When Au3 Cu3 In1 Sn1 [#25] is calculated with DFT (PBEsol), the computed electronic band gap is 0.0 eV.

When niobium oxide diiodide [#5] (-3% strain along [001], no Poisson relaxation) is calculated with PBE0@PBE, the computed electronic band gap is 2.3 eV. Experimentally, NbOI2 (C2) has an optical gap of 1.74 eV (nanostructure, 100 nm, optical absorption).

When boron nitride [#187] (ε_biax = +4.5% in the (0001) plane) is calculated with rev-vdW-DF2, the computed electronic band gap is 4.0 eV. When unstrained BN (P-6m2) is measured, the optical gap is 6.04 eV (deep-UV cryogenic micro-photoluminescence of the exciton).

We ran DFT (r2SCAN) on rhombohedral germanium telluride and found that its computed electronic band gap is 0.4 eV. As measured, GeTe (R3m) has a band gap of 0.6 eV (distorted rock salt).